ZrTiGe2Si2 (C2), copper on the silicon site (CuSi) (14-fold site), 1 in 12 by r2SCAN → energy of substitution 1.17 eV
CSi7 (R3m) by PBEsol → E_form 0.23 eV/atom
Zr3TiSi4 (Pm), indium on the silicon site (InSi) (site 2 of 4), 1 in 16 by PBEsol → energy of substitution 1.98 eV
PtNiSi2(010) slab (Pmn21), 10.8 Å film by r2SCAN → electronic density of states near the Fermi level (within about 0.2 eV) 0.300 states/eV per atom
InGa3S4 (P3m1), bromine on the sulfur site (BrS) (site 3 of 4), 1 in 16 by r2SCAN → net spin magnetic moment per cell 0.998 μ_B, maximum spin magnetic moment on a single atom 0.067 μ_B
B2 LuAu (Pm-3m) by PBEsol → average volume per atom 21.1 Å³/atom [measured: volume 21.35 Å³/atom (diffraction)]
MnSiSb2(11-20) slab (P3m1), 4.0 Å film by PBEsol → surface energy γ 0.58 J m-2
CoAg3 (Pm-3m) by LDA (remark: doubtful) → electronic density of states near the Fermi level (within about 0.4 eV) 1.231 states/eV per atom, spin polarization around the Fermi energy -78.27 %